DFT results

Calculations on zinc-blende beryllium selenide with GGA-PBEsol yield a bulk modulus K of 80 GPa. Measurements on it find a bulk modulus of 92.2 GPa (zinc blende (B3), powder, 300 K).
With GGA-PBEsol, we obtain for As2 Mg2 Sr1 (space group P$\bar{3}$m1, trigonal) a Voigt–Reuss–Hill shear modulus of 37.45 GPa, a polycrystalline Young's modulus (Hill) of 90.27 GPa, a C$_{11}$ of 101.9 GPa, a C$_{12}$ of 30.95 GPa and a C$_{13}$ of 26.46 GPa.
With GGA-PBEsol, we obtain for Ni1 Ru1 Si2 (space group P4/mmm, tetragonal) a formation energy of -0.54 eV/atom.
Calculations on C2 V1 Zr1 (space group P4/mmm, tetragonal) with SCAN yield an electronic density of states near the Fermi level (within about 0.2 eV) of 0.452 states/eV per atom and a Fermi-surface average of v$_{F}$ of 4.319 10⁵ m/s.